Computed values

Task: estimate the DFT (PBEsol) result for a neutral missing yttrium atom in Zn3PdY3Ge2 (P31m, No. 157) (simulation box of 54 atoms).
Answer: density of states within about 0.4 eV of the Fermi energy 0.433 states/eV per atom

Task: estimate the r²SCAN+SOC result for GaZn2Rh4Ti (P4/mmm, No. 123).
Answer: density of states within about 0.4 eV of the Fermi energy 0.240 states/eV per atom

Q: What does MS-PBEl give for a neutral Ni interstitial in La2Ni3Zn5 (P-4m2) (30-atom cell)?
A: The density of states within about 0.4 eV of the Fermi energy is 0.635 states/eV per atom.

Q: What does r²SCAN+D3(BJ) give for iodine substituting for selenium in 2H-niobium(IV) selenide (sublattice concentration 1/16) (remark: doubtful: the cells may differ in a second way, such as a distortion that only some of them made, so their differences needn't come from the stated change)?
A: The density of states within about 0.4 eV of the Fermi energy is 0.565 states/eV per atom.

Q: What does HSE06 hybrid DFT give for lutetium substituting for yttrium in YLaGe3 (C2/c, No. 15) (sublattice concentration 1/6)?
A: The density of states within about 0.4 eV of the Fermi energy is 0.421 states/eV per atom.

Task: estimate the HSEsol result for La4Ni3Sb8 (Fmm2).
Answer: density of states within about 0.4 eV of the Fermi energy 0.378 states/eV per atom

Task: estimate the HSE06 hybrid DFT result for Mn3Co7Pt2 (Pm) (remark: doubtful: it relaxed to a cell whose proportions differ from the given one's by over 8%).
Answer: density of states within about 0.4 eV of the Fermi energy 0.214 states/eV per atom, spin polarisation of the electronic states near the Fermi level -2.56 % and largest on-site spin moment 4.171 μB

Task: estimate the r2SCAN meta-GGA result for MgMo2Si2 (P4/mbm).
Answer: density of states within about 0.4 eV of the Fermi energy 0.187 states/eV per atom

Task: estimate the r2SCAN meta-GGA result for the (11-20) surface of SrPdSb (P63/mmc) (9.0 Å film).
Answer: density of states within about 0.4 eV of the Fermi energy 0.717 states/eV per atom

Task: estimate the DFT-LDA result for boron substituting for nitrogen (next to 4 Ti and 2 Zr) in MoTi2ZrN2 (P2/m, No. 10) (sublattice concentration 1/8).
Answer: density of states within about 0.4 eV of the Fermi energy 0.646 states/eV per atom

Q: What does r2SCAN meta-GGA give for scandium substituting for cobalt in AlCo2Mn (Fm-3m, No. 225) (sublattice concentration 1/16)?
A: The density of states within about 0.4 eV of the Fermi energy is 0.714 states/eV per atom, the spin polarisation of the electronic states near the Fermi level is 7.03 %, the total magnetization of the cell is 34.59 μB and the largest on-site spin moment is 3.089 μB.

Task: estimate the mBEEF result for Pd6HfSc (P4/mmm, No. 123).
Answer: density of states within about 0.4 eV of the Fermi energy 0.450 states/eV per atom

Q: What does r²SCAN+SOC give for indium substituting for aluminum in Al3Ta5C (P-31m, No. 162) (sublattice concentration 1/18)?
A: The density of states within about 0.4 eV of the Fermi energy is 0.366 states/eV per atom.

Task: estimate the DFT-LDA result for antimony substituting for tellurium (site 8 of 8) in MoTiW2Te8 (P3m1, No. 156) (sublattice concentration 1/24).
Answer: density of states within about 0.4 eV of the Fermi energy 0.380 states/eV per atom

Task: estimate the r²SCAN+SOC result for neutral interstitial nitrogen in AlPt3Y2Si4 (P-4m2, No. 115) (simulation box of 30 atoms).
Answer: density of states within about 0.4 eV of the Fermi energy 0.292 states/eV per atom

Task: estimate the DFT (PBEsol) result for L10 PtCo (P4/mmm, No. 123).
Answer: density of states within about 0.4 eV of the Fermi energy 1.168 states/eV per atom, spin polarisation of the electronic states near the Fermi level -54.15 % and largest on-site spin moment 1.883 μB
In experiments on PtCo (P4/mmm), the ordered moment is 1.7 μB (for Co, on a powder).

Task: estimate the TASK result for manganese substituting for titanium (site 1 of 3) in Ti3HfC2N2 (P4mm, No. 99) (sublattice concentration 1/12).
Answer: density of states within about 0.4 eV of the Fermi energy 0.243 states/eV per atom, spin polarisation of the electronic states near the Fermi level -1.38 %, total magnetization of the cell 4.16 μB and largest on-site spin moment 4.279 μB

Q: What does r²SCAN+SOC give for D022 tantalum trialuminide?
A: The density of states within about 0.4 eV of the Fermi energy is 0.158 states/eV per atom.

Q: What does r²SCAN+D3(BJ)-ATM give for Hf3Ta2C5 (C2/m)?
A: The density of states within about 0.4 eV of the Fermi energy is 0.244 states/eV per atom.

Task: estimate the HSE06 hybrid DFT result for Ga2Cu2Ag (P4/mbm, No. 127).
Answer: density of states within about 0.4 eV of the Fermi energy 0.167 states/eV per atom

Task: estimate the DFT (PBEsol) result for Ga substituting for Si in BaZnSi (P63/mmc) (12.5% Ga).
Answer: density of states within about 0.4 eV of the Fermi energy 0.512 states/eV per atom

Task: estimate the DFT (PBEsol) result for a neutral missing lithium atom in DyLiSe2 (R-3m, No. 166) (simulation box of 28 atoms).
Answer: density of states within about 0.4 eV of the Fermi energy 1.262 states/eV per atom, spin polarisation of the electronic states near the Fermi level -87.64 %, total magnetization of the cell 35.73 μB and largest on-site spin moment 4.839 μB

Task: estimate the BLYP result for a neutral missing gallium atom (next to 6 Ga, 3 Nb and 3 Zr) in Ga2NbZr3C2 (P3m1, No. 156) (simulation box of 32 atoms).
Answer: density of states within about 0.4 eV of the Fermi energy 0.488 states/eV per atom

Q: What does GAM give for cadmium substituting for gold (site 2 of 5) in Au9Ti (C2/m, No. 12) (sublattice concentration 1/27)?
A: The density of states within about 0.4 eV of the Fermi energy is 0.449 states/eV per atom.

Task: estimate the vdW-DF-cx result for Pt5Ag3 (Amm2).
Answer: density of states within about 0.4 eV of the Fermi energy 0.768 states/eV per atom

Task: estimate the DFT (PBEsol) result for In9Au3SrBa2 (Fmm2, No. 42).
Answer: density of states within about 0.4 eV of the Fermi energy 0.414 states/eV per atom and E_mix (ref. BaAuIn3 and SrAuIn3, both I4mm) 1.823 meV per atom

Q: What does DFT (PBEsol) give for Zn substituting for Si in TaNiSi (R-3m) (1 in 8)?
A: The density of states within about 0.4 eV of the Fermi energy is 0.580 states/eV per atom.

Q: What does r2SCAN meta-GGA give for strontium substituting for lanthanum in Al3Ir2La (P6/mmm, No. 191) (sublattice concentration 1/6)?
A: The density of states within about 0.4 eV of the Fermi energy is 0.530 states/eV per atom.

Task: estimate the HSE06 hybrid DFT result for Ru8V (I4/mmm, No. 139).
Answer: density of states within about 0.4 eV of the Fermi energy 0.884 states/eV per atom

Q: What does DFT (PBEsol) give for Fe6NiPt (P4/mmm)?
A: The density of states within about 0.4 eV of the Fermi energy is 1.032 states/eV per atom, the spin polarisation of the electronic states near the Fermi level is -47.55 % and the largest on-site spin moment is 2.663 μB.

Task: estimate the r²SCAN+rVV10 result for mercury substituting for aluminum (10-fold site) in Al3Pd7 (P-1, No. 2) (sublattice concentration 1/9).
Answer: density of states within about 0.4 eV of the Fermi energy 0.310 states/eV per atom

Q: What does DFT (PBEsol) give for a neutral native oxygen interstitial in Nb2BaNaO6 (Cmmm, No. 65) (simulation box of 30 atoms)?
A: The density of states within about 0.4 eV of the Fermi energy is 0.108 states/eV per atom.